1. CoCu (P63/mmc): MEAM (force field) Voigt–Reuss–Hill shear modulus 67.86 GPa, VRH-averaged elastic modulus E 182.6 GPa, second-order elastic constant C11 301.9 GPa, second-order elastic constant C12 148.5 GPa, second-order elastic constant C13 145.9 GPa, second-order elastic constant C33 288.1 GPa
2. CdHgZn2S4 (P3m1), (11-20) surface, 3.9 Å film: DFT-PBEsol avg. NN distance rNN 2.292 Å, film thickness (nucleus to nucleus) 2.569 Å, shortest interatomic distance 2.241 Å
3. ordered Sn₀.₅Ge₀.₅Se (Pmc2₁, No. 26), 2D form, number of layers: 4: rev-vdW-DF2 energy of cleavage 0.6 J/m^2
4. (110)-oriented Li₂SiO₃ surface (Cmc2₁, No. 36), film thickness 4.6 Å: HSE06@PBE electron affinity (EA) 2.0 eV
5. (010)-oriented AlBN₂ surface (Pmc2₁, No. 26), film thickness 10.0 Å: DFT-PBE (remark: doubtful: it includes the strain energy of another functional's geometry) surface energy γ 2.7 J/m^2
6. Ge2PbSiN4O2 (P1): DFT-PBEsol average electron effective mass 0.43 m_e
7. Fe2CuNi (P4/mmm): vdW-DF-cx net spin moment 1.5 Bohr magnetons per atom
8. FeTeS (Pmn2₁, No. 31): DFT-PBEsol cell length a 3.615 Å, length of lattice vector b 4.801 Å, lattice constant c 5.783 Å, ρ 7.131 g/cm³, avg. NN distance rNN 2.332 Å, shortest interatomic distance 2.262 Å
9. InP (P4/nmm, No. 129): DFT-PBEsol mean atomic volume 21 Å³ per atom [measured: InP (F-43m): volume = 25.03 Å³/atom (diffraction)]
10. ordered Mg₀.₇₅Cd₀.₂₅S₀.₂₅Se₀.₂₅Te₀.₅ (Pmm2, No. 25): LAK (remark: doubtful: it includes the strain energy of another functional's geometry) formation enthalpy -1.1 eV per atom
11. ordered Ge₀.₅Si₂.₅N₄ (I-4, No. 82), neutral N vacancy (next to 1 Ge and 2 Si), 28-atom cell, μi = μi(pure element): PET-OMat-S+D3(BJ) (machine-learned potential) ΔEf 3.9 eV
12. ordered Sc₀.₅Al₀.₅N (R-3m, No. 166), Si replacing N, 12.5% Si substitution: DFT-PBE cell length a 3.261 Å, lattice constant c 14.90 Å, ⟨d⟩ from the doped site to its 6 NNs 2.452 Å, per-atom volume change ΔV/V0 14.41 %
13. B1 ZrN, neutral O interstitial defect, supercell of 32 atoms: WC electronic density of states near the Fermi level (within about 0.4 eV) 0.316 states/eV per atom
14. ordered YTa₀.₅Nb₀.₅O₄ (C222, No. 21): DFT-PBE average distance between Ta and its 6 nearest neighbours 2.013 Å
15. Zn2SO (Cm), (010) surface, 5.2 Å film: DFT-PBEsol electron affinity (EA) 4.0 eV
16. Li3Ag (Fm-3m), (110) surface, 6.8 Å film: AM05 surface energy γ 0.7 J/m^2
17. ordered CdHf₀.₅Ti₀.₅O₃ (R3, No. 146): DFT-HSE06 calculated bandgap 4.1 eV
18. (100)-oriented Al₃PAs₂ surface (I-4m2, No. 119), film thickness 6.0 Å: revPBE electron affinity (EA) 4.9 eV
19. (110)-oriented MoWTa surface (Fmm2, No. 42), film thickness 3.9 Å: DFT-PBE electronic density of states near the Fermi level (within about 0.2 eV) 1.202 states/eV per atom
20. MgZn2Cd3O6 (Cm): SevenNet-0 (machine-learned potential) bulk elastic modulus 108 GPa
21. TiMnGa2 (Pmmm): MACE-MPA-0 (machine-learned potential) formation enthalpy -0.3 eV per atom
22. ordered Al₀.₅Ga₀.₅P (P-4m2, No. 115): MACE-MPA-0+D3(BJ) (machine-learned potential) mean atomic volume 20 Å³ per atom
23. WTi₂HfSi₈ (Pm, No. 6), neutral Hf on the Ti site (site 2 of 2), 24-atom cell, μi = μi(pure element): DFT-PBEsol (remark: doubtful: it includes the strain energy of another functional's geometry) ΔEf 0.2 eV
24. antifluorite Li₂S, Cd replacing Li, 1 out of 32: DFT-PBE net μ_spin per cell 0.999 Bohr magnetons, maximum spin magnetic moment on a single atom 0.214 Bohr magnetons